Within r²SCAN, a neutral Te vacancy in Cd2HgSe2Te (Cm) (36-atom cell, from the pure elements) is found to have a ΔEf of 1.86 eV.

The (010) surface of monoclinic PbCdSn2Te4 (C2/m) (8.8 Å thin film) was studied in HSE06, where its electron affinity χ equals 4.00 eV.

Neutral interstitial oxygen in tetragonal LaVO4 (I4_1/a) (supercell size: 48 atoms) was studied in r²SCAN, where its largest displacement of a host atom equals 0.772 Å.

Within r²SCAN, ScZrS (P4/nmm) is found to have an E_f of -1.36 eV atom⁻¹.

Within optB88-vdW, the (10-10) surface of BaMgAu2Zn2 (P-3m1) (7.8 Å film) is found to have a density of states within about 0.2 eV of the Fermi energy of 0.431 states/eV per atom.

Within r²SCAN, an oxygen atom occupying a carbon lattice site (next to 6 Hf) in tetragonal Hf4Zr3C2N5 (I4mm) (25% O-doped) is found to have a cell length a of 3.234 Å, a c-axis length of 32.11 Å, a ⟨dNN⟩ (dopant site, 6-fold coordination) of 2.320 Å and a volumetric strain based on volume per atom of -0.443 %.

Within LDA, a tungsten atom occupying a vanadium lattice site in rhombohedral Y2VIr3 (R-3m) (substitution level 1/4) is found to have a density of states within about 0.4 eV of the Fermi energy of 0.591 states/eV per atom.

Within r²SCAN, the (100) surface of monoclinic In3Al2P5 (C2) (4.5 Å thin film) is found to have a VBM depth below vacuum of 5.70 eV.

Within HSE06+D3(BJ), a neutral sulfur vacancy (site 2 of 3) in trigonal Hf2SnS3Se3 (P3m1) (vs. pure elements, 63 atoms/cell) (remark: doubtful: it includes the strain energy of another functional's geometry) is found to have a ΔEf of 2.38 eV.

Te substituting for Br in Cs2MoBr6 (Fm-3m) (1 in 24) was studied in r²SCAN (remark: doubtful: the cells may differ in a second way, such as a distortion that only some of them made, so their differences needn't come from the stated change), where its density of states within about 0.4 eV of the Fermi energy equals 0.287 states/eV per atom.

Within PBEsol, monoclinic MgCr5Te3Se5 (Cm) (remark: doubtful: the cell and its end members may not have kept one structure) is found to have a ΔE_mix vs. F-43m MgCr5Te8 and F-43m MgCr5Se8 of -8.736 meV/atom.

The (110) surface of monoclinic Ga4SiO8 (C2/m) (8.5 Å thin film) was studied in HSEsol, where its electron affinity χ equals 4.64 eV.

A magnesium atom occupying an arsenic lattice site (next to 3 Pd and 6 Y) in trigonal YPdAs (P31m) (substitution level 1/9) was studied in r²SCAN, where its cell length a equals 7.109 Å, its c-axis length equals 4.028 Å, its ⟨dNN⟩ (dopant site, 9-fold coordination) equals 2.895 Å and its volumetric strain based on volume per atom equals 1.467 %.

Within HISS, the (10-10) surface of rhombohedral Pt2NiAl4 (R-3m) (4.8 Å thin film) (remark: doubtful: it includes the strain energy of another functional's geometry) is found to have a surface energy of 1.79 J/m^2.

hexagonal Sr2CoCuP2 (P-6m2) was studied in HSE06 (remark: doubtful: the run may have ended in a false, metastable or unconverged electronic or spin state), where its computed energy gap equals 0.00 eV.

The (10-10) surface of hexagonal PdSn (P6_3/mmc) (14.1 Å thin film) was studied in LDA, where its density of states within about 0.2 eV of the Fermi energy equals 0.546 states/eV per atom.

The (10-10) surface of hexagonal Sc6RuGa2 (P-62m) (19.8 Å thin film) was studied in PBEsol, where its E_vac − EF equals 3.37 eV.

Within WC, a platinum atom occupying a cobalt lattice site (next to 6 Al and 6 Co) in trigonal Co2Cu5Al5 (P3m1) (25% Pt-doped) is found to have a density of states within about 0.4 eV of the Fermi energy of 0.501 states/eV per atom, a spin polarisation near the Fermi level of -21.88 %, a M_tot per cell of 2.445 μ_B and a max. atomic spin moment ms of 0.981 μ_B.

Within MACE-MPA-0 (machine-learned potential), the (110) surface of tetragonal Ba3LaAg4 (P4/mmm) (13.9 Å thin film) is found to have a surface energy of 0.41 J/m^2.

A neutral selenium-on-platinum antisite defect (site 4 of 4) in triclinic Pt4SSe5Te2 (P1) (supercell size: 24 atoms) was studied in rev-vdW-DF2, where its density of states within about 0.4 eV of the Fermi energy equals 0.286 states/eV per atom.

The (110) surface of monoclinic TiNb2C2 (C2/c) (13.3 Å thin film) was studied in HSE06, where its computed energy gap equals 0.00 eV.

Within r²SCAN, the (110) surface of tetragonal Ru2Ni2Cu (I4/mmm) (3.7 Å thin film) is found to have an average nearest-neighbor distance of 2.405 Å, a film thickness measured between the outermost atomic centers of 1.889 Å and a minimum atomic pair distance r_min of 2.404 Å.

The (11-20) surface of trigonal HgSnS (P3m1) (5.9 Å thin film) was studied in LDA, where its electron affinity χ equals 3.79 eV.

Within SCAN+rVV10, trigonal Sr3ZnTaNbO9 (P3m1) is found to have an electron effective mass of 0.83 m_e.

A neutral molybdenum vacancy in orthorhombic WTiMo2S8 (Imm2) (supercell size: 24 atoms) was studied in r²SCAN+D3(BJ) (remark: doubtful: the cell, or its vacuum, may be too small for this result), where its density of states within about 0.4 eV of the Fermi energy equals 0.405 states/eV per atom.

Within PBEsol, a rhenium atom occupying a titanium lattice site in L12 TiRh3 (25% Re-doped) is found to have a density of states within about 0.4 eV of the Fermi energy of 0.682 states/eV per atom.

Within HSE06, a (001) thin film of Hf2Pd2Au (approximately 10 Å thick, indexed in the ordered unit cell, with Ni on the outermost Au sites) is found to have a computed energy gap of 0.00 eV.

A neutral tellurium vacancy (next to 1 Cd, 1 Hg and 2 Mg) in monoclinic MgCd2HgTe4 (Pm) (vs. pure elements, 32 atoms/cell) was studied in PBEsol+D3(BJ) (remark: doubtful: it includes the strain energy of another functional's geometry), where its ΔEf equals 2.47 eV.

ZrPd2Zn2 (P4/mbm) was studied in rev-vdW-DF2 (remark: doubtful: it includes the strain energy of another functional's geometry), where its E_f equals -0.50 eV atom⁻¹.

Within PBEsol, a magnesium atom occupying a phosphorus lattice site in a sheet of AgP2VS6 (substitution level 1/4) (remark: not the ground state) is found to have a ΔE_sub of 0.17 eV.

In the lab, BaTiO3 (P4mm) shows a formation enthalpy of -1660 kJ/mol (298 K, Barin's thermochemical tables). hexagonal BaTiO3 was studied in HSE06 (remark: doubtful: it includes the strain energy of another functional's geometry), where its E_f equals -3.23 eV atom⁻¹.

The (11-20) surface of rhombohedral Zn2In2O5 (R3m) (3.4 Å thin film) was studied in PBEsol+D3, where its VBM depth below vacuum equals 5.75 eV.